Calculated properties

| Compound | Symmetry | Case | observed | Functional | Remark | Result |
|---|---|---|---|---|---|---|
| NbS₂ICl | P-1, triclinic | - | - | r2SCAN+rVV10 | - | calculated band gap 1.6 eV |
| barium aluminum sulfide | Fddd, orthorhombic | - | - | r2SCAN | - | magnetic moment 0.0 μB per atom |
| RaB₂C₂ | I4/mcm, tetragonal | - | - | r2SCAN | - | formation energy -0.2 eV per atom |
| Ti₂Si₂SbTe | P4mm, tetragonal | - | - | r2SCAN | - | volume 18 Å³ per atom |
| RbHTeO₃ | P1, triclinic | - | - | r2SCAN | - | formation energy -1.3 eV per atom |
| Ti(SeO₃)₂ | P-3, trigonal | - | - | r2SCAN+rVV10 | without LO-TO splitting | highest zone-center phonon 924 cm⁻¹ |
| Cs₂NaGaF₆ | R-3m, rhombohedral | - | - | r2SCAN+rVV10 | without LO-TO splitting | highest zone-center phonon 532 cm⁻¹ |
| CsLuF₄ | Cmcm, orthorhombic | gap: HSE06, wavelength: 589, thickness: 500 | - | r2SCAN with independent particles and HSE06's gap, where absorption reaches 1 per μm | by direct transitions alone, 0.23 eV above the indirect gap | photon energy at which absorption reaches 1 per μm 8.41 eV |
| Cs₃Hg₆Sn₄F₂₃ | C2/m, monoclinic | - | - | HSE06 | - | calculated least direct gap 3.61 eV |
| HgCdS2 | C2/c | - | - | HSE06 | - | calculated band gap 2.3 eV |
| LiSrBi | P4/nmm, tetragonal | - | - | PBEsol, fully quasi-harmonic | - | mean linear thermal expansion at 300 K in the full quasi-harmonic approximation by PBEsol 22.0 10⁻⁶/K |
| lithium zinc phosphide | P6₃mc, hexagonal | - | - | r2SCAN | - | magnetic moment 0.0 μB per atom |
| HgAl₂S₄ | I-4, tetragonal | - | volume = 22.07 Å³/atom (diffraction) | r2SCAN | - | volume 23 Å³ per atom |
| 2H-MoSeS | P63mc | - | - | r2SCAN+D4 | - | magnetic moment 0.0 μB per atom |
| KCu3S2 | C2/m | - | density = 4.46 g/cm³ (CsAg3S2 type, X-ray density, X-ray diffraction) | r2SCAN | - | density 4.58 g/cm³; energy above competing phases 23 meV/atom; cohesive energy 3.65 eV/atom |
| PbPtI₆ | P312, trigonal | - | - | optB86b-vdW | - | formation energy -0.3 eV per atom |
| Hf4CuP | P4/mcc | - | - | r2SCAN+rVV10 | - | density 12.52 g/cm³; energy above competing phases 53 meV/atom; cohesive energy 6.33 eV/atom; states at Fermi level 0.77 per eV per atom |
| CaNi2As2 | I4/mmm | - | - | r2SCAN | - | formation energy -0.7 eV per atom |
| rock-salt ScN | Fm-3m | - | formation enthalpy = -68 kcal/mol (298 K) | r2SCAN+rVV10 | - | formation energy -2.3 eV per atom |
| AgBTe₂ | I-42d, tetragonal | - | - | r2SCAN+rVV10 | - | volume 24 Å³ per atom |
| MgSb₂Te₄ | R-3m, rhombohedral | - | - | r2SCAN | - | formation energy -0.4 eV per atom |
| BaTaS₃ | P6₃/mmc, hexagonal | - | - | r2SCAN, from the optical spectrum | - | plasma energy of the free electrons 2.57 eV |
| CaTe2Br | Cmcm | - | - | a sum over the Fermi surface (r2SCAN on LDA's structure, without spin-orbit coupling) | - | spin polarisation of the current, negative for the minority spin 0.0 % |
| reidite-type hafnium(IV) silicate | - | - | HfSiO4 (amorphous): band gap = 6.0 eV | DD-r2SCANH with spin-orbit coupling | - | calculated band gap 7.9 eV |
| SrLaTl₂ | Fm-3m, cubic | - | - | PBE | - | formation energy -0.4 eV per atom |
| Ba₅Zr₃Ti₂O₁₅ | R-3m, rhombohedral | - | - | r2SCAN | - | volume 14 Å³ per atom |
| CsSnBr₂Cl | P4/mmm, tetragonal | - | CsSnBr2Cl (alloy, Pm-3m): band gap = 2.1 eV (diffuse reflectance) | HSE06 | - | calculated least direct gap 0.72 eV |
| Y₂Pt | Pnma, orthorhombic | - | - | LDA | - | formation energy -0.9 eV per atom |
| BaRu2P2 | I4/mmm | - | - | PBEsol | - | resistivity at 300 K of a square wire 8 nm wide 42.1 μΩ cm |
| cerium(IV) germanate | I4₁/amd, tetragonal | - | - | r2SCAN | - | magnetic moment 0.0 μB per atom |
| rutile tin(IV) oxide | - | gap: HSE06, wavelength: 589, thickness: 500 | - | r2SCAN with independent particles and HSE06's gap, where absorption reaches 1 per μm | - | photon energy at which absorption reaches 1 per μm 3.62 eV |
| LiIn₂AlF₆ | Fm-3m, cubic | - | - | HSE06 | - | calculated band gap 3.9 eV |